DFT results

When PbTe (space group P63/mmc) is calculated with PET-OMat-S (machine-learned potential), the volume is 36.0 Å³/atom. When PbTe (Fm-3m) is measured, the volume is 29.18 Å³/atom (diffraction).
When a freestanding sheet of AgCrP2Se6 (+3.6% uniaxial strain in its plane, at right angles to a shortest lattice vector) is calculated with WC, the largest spin moment on one atom is 2.748 μB.